formula	symmetry	case	experiment	functional	remark	result
AgAuCuVTe4	P222	-	-	DFT-r2SCAN	-	calculated direct gap Eg,dir 0.788 eV
rhombohedral Rb3Ag3Sb2	R-3m, rhombohedral	-	-	PET-OMat-S (machine-learned potential)	-	bulk modulus B0 15 GPa
orthorhombic V4WRu	Cmmm, orthorhombic	-	-	DFT-PBEsol	-	average DOS within approximately ±0.2 eV of the Fermi level 0.500 states/eV per atom; isotropic shear modulus μ (Hill approximation) 114.8 GPa; isotropic Young's modulus in the Voigt–Reuss–Hill (VRH) scheme 298.4 GPa; Poisson's ratio (Voigt–Reuss–Hill average) 0.300; aggregate compressional wave velocity VP 6.291 km s⁻¹; transverse elastic wave velocity in the polycrystal 3.365 km s⁻¹
tetragonal GaSbOS2	P4/nmm, tetragonal	-	-	r2SCAN+D3(BJ)	-	average DOS within approximately ±0.2 eV of the Fermi level 0.138 states/eV per atom
tetragonal rutile tin(IV) oxide	-	(100) in-plane biaxial strain of +2%	unstrained SnO2 (rutile, P42/mnm): band gap 3.5 eV	TM	-	calculated direct gap Eg,dir 0.923 eV
rhombohedral In5Al2As5Sb2	R3m, rhombohedral	-	-	DFT-PBEsol	-	isotropic shear modulus μ (Hill approximation) 25.84 GPa; isotropic Young's modulus in the Voigt–Reuss–Hill (VRH) scheme 66.92 GPa; single-crystal elastic constant C11 93.07 GPa; single-crystal elastic constant C12 37.99 GPa; single-crystal elastic constant C13 31.36 GPa; single-crystal elastic constant C33 102.3 GPa
Ga2GeS	I-42d	-	-	PET-MAD-S 1.6 (machine-learned potential)	-	bulk modulus B0 62 GPa
trigonal CsPbBiF6	P312, trigonal	-	-	DFT (LDA)	-	cell volume per atom 22.4 Å³ per atom
trigonal InGa2AsSb2	P3m1, trigonal	(0001) in-plane biaxial strain of -3.6%	-	SevenNet-0 (machine-learned potential)	-	energy relative to the unstrained structure 16.72 meV atom⁻¹; average in-plane stress (tensile positive) -2.579 GPa
cubic TiV4W	F-43m, cubic	(001) in-plane biaxial strain of -1%	-	DFT-r2SCAN	without LO-TO splitting	highest phonon wavenumber at q = 0 (without LO–TO splitting) 392 1/cm
rhombohedral InGa3Al4P8	R3m, rhombohedral	-	-	HISS	-	calculated direct gap Eg,dir 2.703 eV; harmonic mean of the directional hole effective masses 0.391 m_e
cubic Rb2SeF6	Fm-3m, cubic	-	-	DFT-HSE06	-	calculated direct gap Eg,dir 5.798 eV
monoclinic NaIn2I2Cl	C2/c, monoclinic	-	-	DFT-PBEsol	doubtful: the cell and its end members may not have kept one structure	E_mix (ref. NaIn2I3 and NaIn2Cl3, both Immm) -18.58 meV atom⁻¹
RbLi2CuSe2	I4mm	-	-	PBEsol+D3	-	single-crystal elastic constant C44 -3.01 GPa
rhombohedral In7P2As4Sb	R3m, rhombohedral	-	-	DFT-r2SCAN	-	lowest zone-centre optic mode frequency (negative when imaginary) 24.25 1/cm; isotropic average of the lattice thermal conductivity tensor at 300 K 12.93 W m-1 K-1; lattice thermal conductivity perpendicular to the c axis at 300 K 13.65 W m-1 K-1; c-axis component of the lattice thermal conductivity tensor at 300 K 11.49 W m-1 K-1; average lattice thermal conductivity of the isotopically pure crystal at 300 K 12.97 W m-1 K-1
2H-NbS2	P63/mmc	+1% uniaxial strain along [11-20]	-	r2SCAN+D3(BJ)	-	mean transverse strain ε_trans -0.243 %
tetragonal KNaZn2P2	P4mm, tetragonal	in the RbNaZn2P2 lattice	-	DFT (LDA)	without LO-TO splitting	highest phonon wavenumber at q = 0 (without LO–TO splitting) 296 1/cm
trigonal SrInBi	P3m1, trigonal	-	-	DFT-PBEsol	-	isotropic shear modulus μ (Hill approximation) 12.57 GPa; isotropic Young's modulus in the Voigt–Reuss–Hill (VRH) scheme 33.32 GPa; single-crystal elastic constant C11 58.80 GPa; single-crystal elastic constant C12 24.52 GPa; single-crystal elastic constant C13 25.62 GPa
monoclinic HgSb2Se2Cl2	C2/m, monoclinic	(001) in-plane biaxial strain of +2.4%	-	evGW@r2SCAN	-	calculated band gap 1.84 eV
Ga4N2PAs	R3m	-	-	r2SCAN+SOC	-	average DOS within approximately ±0.2 eV of the Fermi level 0.060 states/eV per atom
SrInGa	P3m1	-	-	DFT-HSE06	doubtful: it relaxed to a cell whose proportions differ from the given one's by over 8%	bulk modulus B0 38 GPa
orthorhombic SrPb4Se5	Immm, orthorhombic	-	-	DFT-PBEsol	-	Debye temperature from elastic constants 208.7 K
monoclinic In4SeS3	Cm, monoclinic	-	-	r2SCAN+rVV10+SOC	-	heat of formation -0.72 eV/atom
tetragonal GeZr3O8	I-42m, tetragonal	-	volume 10.91 Å³/atom (diffraction)	DFT-PBEsol	-	cell volume per atom 10.9 Å³ per atom